Simulation summary

Task: estimate the HSE06@PBE result for LiGaAsCl [I2_12_12_1] (at 6 GPa).
Answer: theoretical smallest direct gap 1.675 eV

Q: What does PBE give for TiSO5 [Pnma] (+1.6% biaxial strain in the (001) plane) (remark: doubtful)?
A: The hole mass (harmonic mean over directions) is 1.740 m_e.

Task: estimate the r2SCAN result for the cesium lead fluoride Cs2PbF6 [Fm-3m] (at 2 GPa).
Answer: mean electron mass 1.03 m_e

Task: estimate the PET-OMAD-S (machine-learned potential) result for the hafnium nitride HfN [P6_3/mmc] (started as P63/mmc).
Answer: energy of formation -1.9 eV/atom
Measurements on HfN (Fm-3m) find a formation enthalpy of -374 kJ/mol (298 K).

Q: What does PET-MAD-S 1.6 (machine-learned potential) give for Sc5Al2N7 [R-3m] (-2% uniaxial strain along [0001])?
A: The volume is 10 Å³/atom.

Task: estimate the LAK result for the calcium gold nitride Ca2AuN [Fm-3m] (at 10 GPa).
Answer: theoretical band gap 0.6 eV

Q: What does PBEsol give for Ga7AlP3As5 [Pm]?
A: The theoretical band gap is 1.0 eV.

Task: estimate the rigid-ion Morse (force field) result for 2H delafossite CuAlO2 (at 12 GPa).
Answer: volume 9 Å³/atom
Experimentally, CuAlO2 (P63/mmc) at ambient pressure has a volume of 9.99 Å³/atom (diffraction).

Task: estimate the r2SCAN result for Sr2AuC [Cmcm].
Answer: density 6.317 g/cm³, mean distance to the nearest neighbour 2.719 Å, lattice constant a 4.067 Å, lattice constant b 19.56 Å, lattice constant c 5.079 Å and mean distance from the C site to its 6 nearest neighbours 2.723 Å

Task: estimate the r2SCAN result for the tantalum nitride TaN [P6_3/mmc] (on the lattice of MoN).
Answer: density of states within about 0.2 eV of the Fermi level 0.231 states/eV per atom and mean Fermi velocity 5.652 10⁵ m/s

Q: What does GLLB-SC give for Sc2Ge2Te5 [P-3m1]?
A: The hole mass (harmonic mean over directions) is 0.544 m_e.

Task: estimate the PBE result for SiO2 [P6_322] (+2.4% biaxial strain in the (0001) plane, other dimensions held).
Answer: mean electron mass 0.57 m_e
In experiments on SiO2 (amorphous), the electron mass is 0.5 m_e (film, tunnelling effective mass, thermally grown thin oxide, Fowler-Nordheim tunnelling).